{"formula": "orthorhombic CuGeO3", "sg": "Pmma", "case": "-0.5% uniaxial strain along [010]", "measured": "unstrained CuGeO3 (orthorhombic chain germanate, Pmma): band gap 3.5 eV (optical absorption)", "xc": "HSE06+D3(BJ)", "remark": "not the ground state", "calculated band gap [eV]": 3.43}